Calculated properties

Within r2SCAN+D4, antimony (Sb) in R$\bar{3}$m is found to have a volume of 33.1 Å^3/atom. Experimentally, Sb (Pm-3m) has a volume of 31.55 Å³/atom (diffraction).

B$_4$CrNb$_2$Zn in Pmmm was studied in DFT-r2SCAN, where its E$_f$ equals -0.45 eV per atom.